{"formula": "SnO2", "sg": "#154", "case": "(0001) surface, 12.5-Å-thick slab", "xc": "r2SCAN", "calculated lowest direct bandgap [eV]": 2.127, "measured": "bulk SnO2 (P42/mnm): band gap = 3.6 eV (bulk)"}
{"formula": "BiSb3SeTe5", "sg": "#8", "case": "sheet, 1-layer-thick film", "xc": "HSE06@PBE", "calculated lowest direct bandgap [eV]": 1.328}
{"formula": "Ga2InN3", "sg": "#44", "case": "(010) surface, 5.0-Å-thick slab", "xc": "PBE", "calculated lowest direct bandgap [eV]": 1.258}
{"formula": "Ru2GeSi", "sg": "#4", "xc": "PBE", "calculated lowest direct bandgap [eV]": 0.291, "measured": "RuSi0.5Ge0.5 (alloy, P213): band gap = 0.2 eV (electrical transport)"}